Simulation summary

1. rhombohedral PbCdSeTe (space group R3m), 8 GPa: DFT-PBE cell volume per atom 25.8 Å^3/atom
2. triclinic SnGeSb$_{4}$Se$_{8}$ (space group P1): SevenNet-l3i5+D3(BJ) (machine-learned potential) lowest zone-centre optic mode frequency (negative when imaginary) 29.54 1/cm
3. orthorhombic MgPbS$_{2}$ (space group Pmmn), uniaxially strained by -2% along [100]: MACE-MPA-0 (machine-learned potential) cell volume per atom 22.3 Å^3/atom
4. orthorhombic SnGeO$_{4}$ (space group Pnc2): DFT (r2SCAN) distance from O to its farthest first-shell neighbor 2.072 Å
5. Rb2PtS2 (space group Immm), +3% biaxial strain in the (001) plane: HSE06@PBE theoretical E$_{g}$ (direct) 2.688 eV
6. cubic Cs (space group Im-3m): PBE+SOC cell volume per atom 83.0 Å^3/atom; vs experimental value: volume = 111.66 Å³/atom (78 K, diffraction)
7. rhombohedral CoNi$_{3}$Al$_{4}$ (space group R-3m): EAM (force field) cell volume per atom 11.4 Å^3/atom
8. tetragonal In$_{2}$O$_{2}$BrI (space group P4mm): MACE-MPA-0+D3(BJ) (machine-learned potential) lowest zone-centre optic mode frequency (negative when imaginary) -43.85 1/cm
9. Cu3VSe2S2 (space group Cmm2), +2.4% biaxial strain in the (010) plane, other dimensions held: DFT (r2SCAN) (remark: doubtful) effective mass of electrons 1.73 m_0
10. monoclinic Cs$_{3}$Rb$_{5}$O$_{4}$ (space group Cm), Cm site ordering, fraction of unlike pairs = 42%: HSE06+D3(BJ) (remark: doubtful: it includes the strain energy of another functional's geometry) configurational energy relative to the ordered Cm structure containing 58% unlike pairs -1.018 meV atom⁻¹
11. orthorhombic GeSi$_{2}$O$_{6}$ (space group C222): PET-OMat-S+D3(BJ) (machine-learned potential) cell volume per atom 14.7 Å^3/atom
12. trigonal ScInGaN$_{3}$ (space group P3m1), -2.4% biaxial strain parallel to (10-10): DFT-PBE strain energy 15.27 meV atom⁻¹, average in-plane normal stress (+ tensile, − compressive) -9.262 GPa
13. trigonal PtSnNb$_{2}$Se$_{8}$ (space group P3m1), using the PtSnV$_{2}$Se$_{8}$ cell parameters: rev-vdW-DF2 DOS within ~0.4 eV of E$_{F}$ 0.401 states/eV per atom
14. cubic LiZrPt$_{2}$ (space group Fm-3m): PW91 DOS within ~0.2 eV of E$_{F}$ 0.490 states/eV per atom, average band velocity magnitude at E$_{F}$ 7.313 10⁵ m/s
15. tetragonal SnTiO$_{2}$S (space group P4/mmm): SevenNet-0 (machine-learned potential) isotropic shear modulus μ (Hill approximation) 63.32 GPa, VRH Young's modulus 160.8 GPa, C11 316.8 GPa, C12 129.1 GPa, C13 42.05 GPa, C33 129.2 GPa
16. C (space group Fd-3m): CHGNet 0.3.0 (machine-learned potential) compression modulus 318 GPa; vs experimental value: bulk modulus = 435 GPa (diamond)
17. tetragonal ScGaO$_{3}$ (space group I4/mcm): SevenNet-l3i5 (machine-learned potential) lowest zone-centre optic mode frequency (negative when imaginary) -312.7 1/cm
18. CdAsTe3 (space group C2/m), -3% biaxial strain in the (001) plane, other dimensions held: PBE+D3(BJ) mean nearest-neighbour (NN) spacing 2.641 Å, shortest As–neighbor distance in the first coordination shell 2.542 Å, distance from As to its farthest first-shell neighbor 2.569 Å
19. monoclinic ZnBi$_{2}$SnO$_{6}$ (space group Cm): hybrid DFT (HSE06) theoretical band-gap energy 3.28 eV
20. monoclinic Cd$_{10}$SSe$_{9}$ (space group Cm), shear strain of +3% between the [010] and [100] directions: DFT (r2SCAN) theoretical E$_{g}$ (direct) 1.045 eV
21. HfSnS$_{4}$, sheet: DFT-PBEsol ionization potential (IP) 6.52 eV
22. L12 PdAu$_{3}$: PET-OMat-S (machine-learned potential) polycrystalline longitudinal elastic wave velocity v$_{l}$ 3.215 km s⁻¹, shear sound speed (polycrystalline) 1.168 km s⁻¹, Debye temperature from elastic constants 153.0 K
23. monoclinic LiCr$_{3}$O$_{6}$ (space group P2): PBE+U max. atomic spin moment m$_{s}$ 2.910 μB
24. trigonal NaLiS$_{2}$ (space group P3m1): PBE+D3(BJ)-ATM effective mass of electrons 0.50 m_0